Hf4Ta2Al3C3 (C2/c), neutral Al-on-Ta antisite, 24-atom cell / PBEsol / density of states within about 0.4 eV of the Fermi level 0.347 states/eV per atom
tetragonal AlGaCa6 (I4/mmm), (100)-oriented surface, d_slab = 10.5 Å / HSE06 (remark: doubtful: it includes the strain energy of another functional's geometry) / surface energy 0.55 J/m²
monoclinic Cd3SSeTe (Cc) / PET-OMat-S (machine-learned potential) / volume 30.5 Å³ per atom
hexagonal In3Ti4 (P6_3/m) / r2SCAN / volume 19.0 Å³ per atom
monoclinic Bi2PdLa (C2/m), Mg replacing Bi (4-fold site), 1/16 substitution / PET-OMAD-S (machine-learned potential) / substitution energy 0.00 eV
cubic Al4Sc3LaO12 (Im-3m) / r2SCAN / volume 9.8 Å³ per atom
tetragonal Ir3VTi2 (P4/mmm) / LDA / computed band gap 0.00 eV
MgScRh4 (F-43m), Li substituting for Mg, 1 in 4 / r2SCAN / density of states within about 0.4 eV of the Fermi level 0.821 states/eV per atom
CeTi2O6 (P-31m) / PBEsol / volume 12.0 Å³ per atom [experimental value: CeTi2O6 (C2/c): volume 12.28 Å³/atom (diffraction)]
tetragonal YCa6Se8 (I4/mmm), Cd replacing Ca, 1/12 substitution / r2SCAN+SOC (remark: doubtful: it includes the strain energy of another functional's geometry) / substitution energy 3.54 eV
orthorhombic Cu2Y2Sr2SeSTe4 (Amm2) / PBEsol / volume 25.9 Å³ per atom
orthorhombic SrBa3O8 (Immm) / r2SCAN / mean electron effective mass 0.60 electron masses
stannite SnHgCu2S4, Cd replacing Sn, 1/5 substitution / r2SCAN / lattice constant a 5.565 Å / lattice constant c 11.01 Å / mean distance from the doped site to its 4 nearest neighbours 2.518 Å / change in volume per atom -0.108 %
tetragonal Nb3Ge2 (P4/mbm) / r2SCAN+D3(BJ) / formation energy -0.53 eV per atom
clinopyroxene cobalt metagermanate, neutral missing O atom (site 2 of 3), cell size N_atoms = 40 / CAM-B3LYP / computed widest gap near the Fermi level 6.150 eV / computed gap between filled and empty levels 6.150 eV / net spin moment of the cell 24 μB / largest spin moment on one atom 2.706 μB
monoclinic SrP3 (C2/m) / DD-RSH-CAM / computed widest gap near the Fermi level 0.977 eV / computed gap between filled and empty levels 0.977 eV
orthorhombic TiYNO2 (I2_12_12_1) / evGW@r2SCAN / computed widest gap near the Fermi level 2.604 eV / computed gap between filled and empty levels 2.604 eV
Ba2OFAt (C2/m) / r2SCAN+rVV10 / computed widest gap near the Fermi level 3.326 eV / computed gap between filled and empty levels 3.326 eV
monoclinic Sn2Zn2As3Sb (C2), Au replacing Zn, 1/8 substitution / r2SCAN / substitution energy 1.01 eV
NiPo (P63/mmc), (10-10) surface, 7.2 Å film / r2SCAN (remark: doubtful) / density of states within about 0.2 eV of the Fermi level 0.689 states/eV per atom
orthorhombic Al3GaPAs3 (Pmm2), In replacing Ga, 1/4 substitution / r2SCAN / substitution energy 0.22 eV
Ti5In4 (I4/mmm) / PBEsol (remark: without LO-TO splitting) / highest zone-center phonon frequency 271 cm⁻¹
tetragonal Th2NBiO (I-4m2) / r2SCAN / lattice constant a 4.084 Å / lattice constant c 13.03 Å
Zr4AsN2S (P-6m2), neutral S interstitial, 32-atom cell, from the pure elements / HSE06 (remark: doubtful: it includes the strain energy of another functional's geometry) / formation energy 3.76 eV
tetragonal Al2Zn2Sm (I4/mmm), neutral antisite Al on the Sm sublattice, cell size N_atoms = 25 / PBEsol (remark: not the ground state) / mean outward shift of the defect site's first shell of neighbours -0.008 Å / largest shift of a host atom 0.090 Å
AgIn (P21/m), (100) surface, 13.0 Å film / MS-PBEl / density of states within about 0.2 eV of the Fermi level 0.331 states/eV per atom
trigonal TaB2 (tantalum diboride) (P-3m1) / r2SCAN+rVV10 / density of states within about 0.4 eV of the Fermi level 0.322 states/eV per atom
monoclinic BiScSr2O6 (P2_1/c), (010)-oriented surface, d_slab = 8.7 Å / r2SCAN / electron affinity 4.72 eV
hexagonal SnV3Ta2 (P6_3/mmc), Ga replacing Sn, Ga doping level: 25% / vdW-DF-cx / density of states within about 0.4 eV of the Fermi level 1.091 states/eV per atom
hexagonal AlAgCo2 (P-6m2) / PET-OMat-S (machine-learned potential) (remark: without LO-TO splitting) / highest zone-center phonon frequency 326 cm⁻¹
tetragonal Co3Fe13 (P4/mmm), neutral missing Fe atom (site 4 of 4), cell size N_atoms = 32 / PBEsol / mean outward shift of the defect site's first shell of neighbours -0.051 Å / largest shift of a host atom 0.076 Å
Y2CuAl3 (Cm), (010) surface, 4.4 Å film / r2SCAN+SOC / surface energy 1.40 J/m²